Relaxed structures from a DFT study of interstitial Fe in CdS (F-43m)

They can include metastable forms and reference structures, such as a clean host or a free molecule. Learned potentials proposed many of the starting structures, and made any amorphous part.

A periodic cell (Cd27FeS27, charge +4, net moment 4 μB), relaxed in HSE06:
55
Lattice="-8.8163 0 8.8163 0 8.8163 8.8163 -8.8163 8.8163 0" pbc="T T T"
Cd -0.105 0.1 0.104
Cd -2.856 2.842 0.106
Cd -5.896 5.902 0.261
Cd -2.845 0.105 2.847
Cd -0.111 2.836 2.852
Cd -5.889 2.969 2.966
Cd -8.807 5.888 2.972
Cd -2.975 5.881 2.975
Cd -5.892 8.811 2.98
S -4.42 4.403 4.426
S -7.35 7.337 4.429
S -10.291 10.281 4.455
Cd -5.894 0.277 5.894
Cd -8.817 2.976 5.887
Cd -2.963 2.967 5.895
Cd -11.524 5.907 5.889
Cd -5.887 5.884 5.889
Cd -0.263 5.901 5.895
Cd -8.798 8.808 5.891
Cd -2.981 8.812 5.89
Cd -5.893 11.54 5.89
S -7.354 4.408 7.357
S -4.423 7.338 7.354
S -10.267 7.383 7.4
S -13.201 10.315 7.401
S -7.384 10.266 7.389
S -10.316 13.199 7.388
Cd -5.888 2.975 8.819
Cd -8.804 5.883 8.805
Cd -2.97 5.887 8.811
Cd -5.885 8.809 8.8
Cd -8.84 11.764 8.843
Cd -11.751 8.853 8.85
S -10.297 4.434 10.298
S -13.2 7.38 10.331
S -7.397 7.385 10.268
S -16.141 10.283 10.302
S -10.3 10.296 10.301
S -4.45 10.283 10.294
S -13.213 13.206 10.283
S -7.383 13.198 10.322
S -10.292 16.136 10.297
Cd -5.89 5.906 11.526
Cd -8.849 8.854 11.749
Cd -11.758 11.769 11.757
S -10.329 7.382 13.2
S -13.211 10.27 13.212
S -7.397 10.316 13.201
S -10.281 13.205 13.214
S -16.045 13.371 13.373
S -13.366 16.052 13.369
Fe -14.708 14.715 14.71
S -13.371 13.371 16.045
S -10.301 10.284 16.142
S -16.054 16.05 16.055

A periodic cell (Cd27FeS27, charge +3, net moment 5 μB), relaxed in DD-RSH-CAM:
55
Lattice="-8.8163 0 8.8163 0 8.8163 8.8163 -8.8163 8.8163 0" pbc="T T T"
Cd -0.099 0.123 0.1
Cd -2.853 2.865 0.057
Cd -5.878 5.87 0.263
Cd -2.796 0.137 2.8
Cd -0.059 2.861 2.853
Cd -5.861 2.95 2.955
Cd -8.783 5.874 2.951
Cd -2.949 5.852 2.952
Cd -5.87 8.776 2.952
S -4.397 4.388 4.404
S -7.33 7.322 4.403
S -10.256 10.279 4.428
Cd -5.867 0.249 5.869
Cd -2.951 2.949 5.868
Cd -8.777 2.951 5.866
Cd -11.475 5.871 5.858
Cd -5.863 5.865 5.866
Cd -0.262 5.87 5.879
Cd -8.78 8.775 5.864
Cd -2.95 8.777 5.87
Cd -5.87 11.463 5.869
S -7.327 4.388 7.331
S -4.397 7.322 7.333
S -10.242 7.355 7.373
S -7.366 10.231 7.374
S -13.178 10.29 7.372
S -10.302 13.171 7.376
Cd -5.866 2.951 8.781
Cd -8.777 5.853 8.78
Cd -2.948 5.874 8.787
Cd -11.727 8.815 8.823
Cd -5.858 8.774 8.784
Cd -8.819 11.725 8.822
S -7.368 7.356 10.246
S -13.179 13.174 10.249
S -10.271 4.412 10.274
S -13.176 7.355 10.308
S -16.121 10.276 10.288
S -10.275 10.265 10.277
S -4.421 10.28 10.261
S -7.369 13.171 10.308
S -10.268 16.132 10.274
Cd -5.859 5.869 11.48
Cd -8.821 8.818 11.726
Cd -11.73 11.727 11.73
S -10.302 7.357 13.179
S -13.181 10.235 13.184
S -7.367 10.291 13.179
S -10.245 13.173 13.181
S -16.028 13.321 13.344
S -13.343 16.008 13.348
Fe -14.683 14.669 14.688
S -13.339 13.321 16.031
S -16.026 16.011 16.031
S -10.283 10.277 16.123

A periodic cell (Cd27FeS27, charge +2, net moment 4 μB), relaxed in DD-RSH-CAM:
55
Lattice="-8.8163 0 8.8163 0 8.8163 8.8163 -8.8163 8.8163 0" pbc="T T T"
Cd -0.047 0.056 0.047
Cd -2.889 2.893 0.027
Cd -5.875 5.868 0.19
Cd -2.854 0.063 2.857
Cd -5.854 2.941 2.944
Cd -0.031 2.891 2.889
Cd -8.785 5.872 2.939
Cd -2.945 5.859 2.937
Cd -5.875 8.794 2.942
S -4.394 4.389 4.401
S -7.331 7.325 4.4
S -10.265 10.269 4.415
Cd -5.865 0.187 5.868
Cd -8.783 2.939 5.873
Cd -2.945 2.936 5.862
Cd -11.523 5.866 5.865
Cd -5.86 5.87 5.863
Cd -0.215 5.866 5.874
Cd -8.787 8.788 5.861
Cd -2.941 8.796 5.872
Cd -5.87 11.542 5.871
S -7.328 4.394 7.331
S -4.392 7.325 7.333
S -10.239 7.351 7.371
S -7.355 10.236 7.365
S -13.189 10.289 7.367
S -10.304 13.172 7.369
Cd -5.874 2.944 8.791
Cd -8.784 5.852 8.797
Cd -2.942 5.872 8.796
Cd -11.733 8.814 8.819
Cd -5.854 8.784 8.792
Cd -8.811 11.727 8.817
S -10.274 4.401 10.277
S -13.192 7.353 10.299
S -7.355 7.351 10.255
S -16.139 10.273 10.281
S -10.274 10.266 10.277
S -4.408 10.27 10.27
S -13.189 13.179 10.254
S -7.356 13.175 10.3
S -10.268 16.132 10.274
Cd -5.861 5.866 11.551
Cd -8.814 8.816 11.731
Cd -11.734 11.733 11.735
S -10.305 7.356 13.184
S -13.192 10.245 13.191
S -7.356 10.288 13.185
S -10.24 13.177 13.188
S -16.098 13.266 13.285
S -13.261 16.078 13.281
Fe -14.683 14.695 14.682
S -10.277 10.273 16.139
S -13.271 13.267 16.091
S -16.104 16.08 16.093

A periodic cell (Cd27FeS27, charge +1, net moment 3 μB), relaxed in DD-RSH-CAM with forces of up to 0.14 eV/Å left:
55
Lattice="-8.8163 0 8.8163 0 8.8163 8.8163 -8.8163 8.8163 0" pbc="T T T"
Cd -5.884 5.885 0.072
Cd -2.886 0.073 2.859
Cd -0.055 2.908 2.877
Cd -8.795 5.878 2.931
Cd -5.881 8.797 2.935
Cd -5.871 2.946 2.955
Cd -2.946 5.875 2.958
S -4.4 4.394 4.417
S -7.344 7.336 4.411
S -10.283 10.28 4.407
Cd -5.876 0.116 5.934
Cd -2.942 2.939 5.88
Cd -11.52 5.887 5.9
Cd -5.872 5.874 5.875
Cd -0.126 5.88 5.95
Cd -8.811 8.809 5.862
Cd -5.886 11.515 5.914
S -7.336 4.384 7.335
S -4.39 7.333 7.335
S -10.228 7.37 7.406
S -7.38 10.217 7.41
S -13.179 10.282 7.384
S -10.296 13.169 7.389
Cd -8.813 0.005 8.818
Cd -5.88 2.915 8.787
Cd -8.789 5.846 8.805
Cd -2.915 5.882 8.786
Cd -5.843 8.794 8.805
Cd -11.736 8.819 8.858
Cd -8.82 11.735 8.86
S -7.358 7.357 10.243
S -13.147 13.144 10.197
S -10.306 4.413 10.268
S -13.21 7.336 10.296
S -16.156 10.28 10.291
S -10.264 10.255 10.331
S -4.412 10.307 10.26
S -7.339 13.203 10.294
S -10.279 16.15 10.284
Cd -5.819 5.854 11.457
Cd -8.794 8.793 11.779
Cd -11.745 11.746 11.768
S -10.282 7.33 13.225
S -13.197 10.235 13.207
S -7.334 10.275 13.222
S -10.237 13.188 13.206
S -16.247 13.106 13.403
S -13.117 16.23 13.366
Fe -14.572 14.556 14.085
Cd -11.731 8.803 14.699
Cd -8.798 11.729 14.698
S -13.301 13.293 16.045
S -16.132 16.128 16.14
S -10.295 10.29 16.178
Cd -11.786 11.798 17.59

A periodic cell (Cd27FeS27, net moment 2 μB), relaxed in DD-RSH-CAM:
55
Lattice="-8.8163 0 8.8163 0 8.8163 8.8163 -8.8163 8.8163 0" pbc="T T T"
Cd -5.864 5.862 0.112
Cd -2.887 0.003 2.89
Cd -5.846 2.925 2.929
Cd -2.927 5.843 2.93
Cd -8.793 5.872 2.943
Cd -5.871 8.794 2.942
S -4.398 4.391 4.403
S -7.338 7.333 4.411
S -10.266 10.266 4.395
Cd -2.927 2.926 5.849
Cd -5.86 0.103 5.862
Cd -8.792 2.94 5.873
Cd -11.636 5.876 5.872
Cd -5.866 5.868 5.868
Cd -0.108 5.863 5.867
Cd -8.806 8.809 5.873
Cd -2.939 8.794 5.873
Cd -5.874 11.636 5.876
S -7.338 4.402 7.341
S -4.407 7.334 7.341
S -10.267 7.357 7.363
S -13.196 10.289 7.351
S -7.361 10.263 7.365
S -10.297 13.189 7.351
Cd -11.704 2.893 8.813
Cd -5.872 2.941 8.794
Cd -8.804 5.878 8.805
Cd -2.941 5.874 8.796
Cd -11.75 8.822 8.824
Cd -5.871 8.809 8.807
Cd -8.823 11.752 8.825
S -10.265 4.389 10.269
S -13.193 7.34 10.301
S -7.359 7.357 10.27
S -16.133 10.255 10.265
S -10.284 10.277 10.287
S -4.39 10.265 10.269
S -13.206 13.199 10.266
S -7.347 13.188 10.302
S -10.26 16.128 10.265
Cd -5.87 5.876 11.639
Cd -17.627 11.71 11.707
Cd -8.822 8.822 11.751
Cd -11.751 11.752 11.751
S -10.296 7.34 13.198
S -13.205 10.258 13.209
S -7.346 10.289 13.199
S -16.15 13.222 13.232
S -10.263 13.198 13.209
S -13.22 16.145 13.225
Fe -14.64 14.645 14.643
S -10.258 10.254 16.138
S -16.111 16.104 16.117
S -13.227 13.221 16.155
Cd -17.62 17.619 17.625

A periodic cell (Cd27FeS27, net moment 4 μB), relaxed in DD-RSH-CAM:
55
Lattice="-8.8163 0 8.8163 0 8.8163 8.8163 -8.8163 8.8163 0" pbc="T T T"
Cd -5.871 5.864 0.182
Cd -2.896 0.01 2.898
Cd -5.847 2.934 2.933
Cd -2.932 5.846 2.936
Cd -8.798 5.883 2.936
Cd -5.88 8.792 2.928
S -4.4 4.395 4.404
S -7.336 7.334 4.405
S -10.269 10.274 4.401
Cd -5.864 0.198 5.867
Cd -8.794 2.939 5.879
Cd -2.93 2.934 5.851
Cd -11.54 5.874 5.87
Cd -5.866 5.872 5.867
Cd -0.178 5.864 5.874
Cd -8.811 8.799 5.856
Cd -2.926 8.791 5.881
Cd -5.875 11.499 5.875
S -7.333 4.4 7.336
S -4.401 7.334 7.338
S -10.258 7.359 7.374
S -7.375 10.233 7.379
S -13.183 10.298 7.364
S -10.3 13.182 7.363
Cd -11.714 2.905 8.819
Cd -5.878 2.94 8.797
Cd -8.797 5.859 8.8
Cd -2.935 5.883 8.8
Cd -17.628 8.816 8.815
Cd -11.744 8.821 8.823
Cd -5.854 8.797 8.812
Cd -8.821 11.746 8.823
S -10.27 4.402 10.273
S -13.185 7.344 10.297
S -7.369 7.359 10.263
S -16.138 10.267 10.271
S -10.282 10.277 10.285
S -4.398 10.274 10.271
S -13.19 13.187 10.255
S -7.358 13.182 10.304
S -10.266 16.139 10.27
Cd -5.868 5.873 11.546
Cd -8.817 2.905 11.716
Cd -8.821 8.821 11.745
Cd -11.745 11.746 11.746
S -10.291 7.344 13.189
S -13.186 10.232 13.19
S -7.359 10.297 13.187
S -10.251 13.186 13.194
S -16.072 13.254 13.294
S -13.27 16.089 13.277
Fe -14.66 14.672 14.662
S -10.267 10.267 16.141
S -13.289 13.256 16.075
S -16.073 16.076 16.079

A periodic cell (Cd27FeS27, charge +4), relaxed in DD-RSH-CAM:
55
Lattice="-8.8163 0 8.8163 0 8.8163 8.8163 -8.8163 8.8163 0" pbc="T T T"
Cd -0.149 0.141 0.144
Cd -2.763 2.737 0.192
Cd -5.898 5.911 0.324
Cd -2.787 0.147 2.791
Cd -0.195 2.737 2.766
Cd -5.89 2.977 2.979
Cd -8.792 5.876 2.987
Cd -2.988 5.867 2.989
Cd -5.885 8.789 3.001
S -4.421 4.395 4.428
S -7.347 7.331 4.429
S -10.294 10.265 4.466
Cd -5.902 0.36 5.901
Cd -8.806 2.994 5.88
Cd -2.977 2.976 5.9
Cd -11.469 5.92 5.89
Cd -5.885 5.871 5.887
Cd -0.328 5.911 5.897
Cd -8.774 8.783 5.899
Cd -3.002 8.79 5.881
Cd -5.892 11.503 5.891
S -4.423 7.332 7.349
S -7.351 4.402 7.353
S -10.256 7.391 7.41
S -13.192 10.324 7.415
S -7.38 10.272 7.388
S -10.317 13.194 7.393
Cd -5.883 2.992 8.809
Cd -8.786 5.872 8.788
Cd -2.985 5.876 8.796
Cd -5.89 8.784 8.777
Cd -8.84 11.748 8.845
Cd -11.742 8.845 8.86
S -10.294 4.433 10.295
S -13.19 7.387 10.342
S -7.407 7.395 10.257
S -16.13 10.269 10.294
S -10.301 10.308 10.302
S -4.459 10.267 10.299
S -13.211 13.209 10.288
S -7.385 13.194 10.322
S -10.286 16.118 10.291
Cd -5.891 5.921 11.469
Cd -8.858 8.849 11.74
Cd -11.756 11.757 11.757
S -10.34 7.39 13.189
S -13.213 10.278 13.212
S -7.41 10.327 13.191
S -10.286 13.209 13.211
S -15.932 13.517 13.49
S -13.473 15.981 13.474
Fe -14.716 14.761 14.714
S -13.492 13.519 15.93
S -15.962 15.979 15.962
S -10.292 10.272 16.125

A periodic cell (Cd27FeS27, charge +4, net moment 4 μB), relaxed in DD-RSH-CAM:
55
Lattice="-8.8163 0 8.8163 0 8.8163 8.8163 -8.8163 8.8163 0" pbc="T T T"
Cd -0.1 0.09 0.098
Cd -2.861 2.841 0.099
Cd -5.899 5.904 0.276
Cd -2.851 0.092 2.854
Cd -0.104 2.837 2.859
Cd -5.888 2.966 2.962
Cd -8.809 5.889 2.97
Cd -2.975 5.872 2.974
Cd -5.895 8.812 2.981
S -4.422 4.397 4.428
S -7.348 7.332 4.43
S -10.293 10.279 4.453
Cd -5.896 0.297 5.896
Cd -8.82 2.977 5.885
Cd -2.96 2.964 5.896
Cd -11.511 5.911 5.886
Cd -5.886 5.88 5.889
Cd -0.278 5.903 5.898
Cd -8.795 8.807 5.888
Cd -2.982 8.812 5.892
Cd -5.892 11.535 5.891
S -7.352 4.403 7.355
S -4.425 7.333 7.351
S -10.26 7.385 7.404
S -13.198 10.322 7.406
S -7.385 10.263 7.391
S -10.321 13.196 7.393
Cd -5.887 2.975 8.823
Cd -8.803 5.876 8.805
Cd -2.968 5.888 8.813
Cd -5.882 8.808 8.798
Cd -8.841 11.762 8.845
Cd -11.748 8.853 8.853
S -10.296 4.427 10.297
S -13.197 7.382 10.338
S -7.4 7.388 10.261
S -16.144 10.283 10.3
S -10.301 10.299 10.302
S -4.447 10.281 10.296
S -13.209 13.206 10.28
S -7.387 13.196 10.327
S -10.292 16.135 10.296
Cd -5.887 5.91 11.512
Cd -8.852 8.855 11.747
Cd -11.756 11.769 11.756
S -10.336 7.385 13.196
S -13.209 10.267 13.21
S -7.402 10.324 13.198
S -10.278 13.206 13.21
S -16.053 13.372 13.365
S -13.361 16.067 13.364
Fe -14.709 14.722 14.709
S -10.298 10.285 16.143
S -13.364 13.372 16.053
S -16.06 16.063 16.061
